Calculated properties

compound & symmetry & measured & method & net spin moment [Bohr magnetons per atom] \\
\hline
KNaNpCl6 & P-31c & - & r2SCAN+rVV10 & 0.3 \\
Ag$_{2}$LaY & P4/mmm & - & r2SCAN meta-GGA & 0.0 \\
LaNb$_{8}$O$_{14}$ & Pbam & - & r2SCAN meta-GGA & 0.0 \\
GeLa$_{2}$Mn$_{2}$Si & P4mm & - & r2SCAN meta-GGA & 0.0 \\
La$_{13}$Zn$_{2}$ & P$\bar{1}$ & - & r2SCAN meta-GGA & 0.0 \\
As$_{2}$CaCrO$_{7}$ & P2$_{1}$/c & - & r2SCAN+U & 0.0 \\
Ba$_{2}$Cs$_{3}$O$_{6}$Pu & C2/m & - & r2SCAN meta-GGA & 0.0 \\
La$_{5}$Pd$_{2}$Sn & I4/mcm & - & r2SCAN meta-GGA & 0.1 \\
Au$_{3}$Ni & I4/mmm & - & r2SCAN meta-GGA & 0.0 \\
F$_{6}$NiTcTl & Imma & - & r2SCAN+U & 0.0 \\
Fe$_{3}$Y & P6$_{3}$/mmc & Fe3Y (R-3m): saturation moment per atom = 1.31 μB & r2SCAN meta-GGA & 1.6 \\
SnNb3(PO4)6 & R3 & - & r2SCAN meta-GGA & 0.0 \\
Ca6PS4 & Cmcm & - & r2SCAN meta-GGA & 0.1 \\
K$_{4}$NaNp$_{3}$O$_{12}$ & Im$\bar{3}$m & - & r2SCAN meta-GGA & 0.0 \\
CCrGeV & P$\bar{3}$m1 & - & r2SCAN meta-GGA & 0.0 \\
Cl$_{2}$Cr$_{4}$O$_{7}$Si$_{2}$ & Pc & - & r2SCAN+U & 0.0 \\
Ba$_{3}$Ce$_{2}$P$_{6}$Pa & C2/m & - & r2SCAN+rVV10 & 0.1 \\
CuInPd$_{14}$ & Amm2 & - & r2SCAN meta-GGA & 0.2 \\
GeK$_{2}$MnSe$_{4}$ & I$\bar{4}$2m & - & r2SCAN+rVV10 & 0.0 \\
CuNiCo4Se8 & F-43m & - & r2SCAN meta-GGA & 0.0 \\
Ni8Rh2Sn & C2/m & - & r2SCAN meta-GGA & 0.5 \\
Ba$_{3}$MgSr$_{4}$ & P4/mmm & - & r2SCAN meta-GGA & 0.0 \\
Br$_{6}$NiPbRb$_{2}$ & Fm$\bar{3}$m & - & r2SCAN+U+rVV10 & 0.0 \\
Pt$_{6}$RhZn & P4/mmm & - & r2SCAN meta-GGA & 0.3 \\
FeNi$_{2}$Se$_{4}$ & C2/m & - & r2SCAN meta-GGA & 0.3 \\
FeAu & P4/mmm & - & r2SCAN meta-GGA & 1.6 \\
Ca$_{3}$CoGa$_{3}$Ge$_{2}$ & P$\bar{6}$2m & - & r2SCAN meta-GGA & 0.0 \\
Ga$_{3}$Gd$_{2}$Zn & Cm & - & r2SCAN meta-GGA & 2.5 \\
CsGdO2 & R-3m & - & r2SCAN meta-GGA & 0.0 \\
Sr3RhPd & P21/c & - & r2SCAN meta-GGA & 0.0 \\
N$_{3}$Na$_{4}$Ru & Cc & - & r2SCAN meta-GGA & 0.0 \\
Cu$_{2}$IrY$_{8}$ & C2/m & - & r2SCAN meta-GGA & 0.1 \\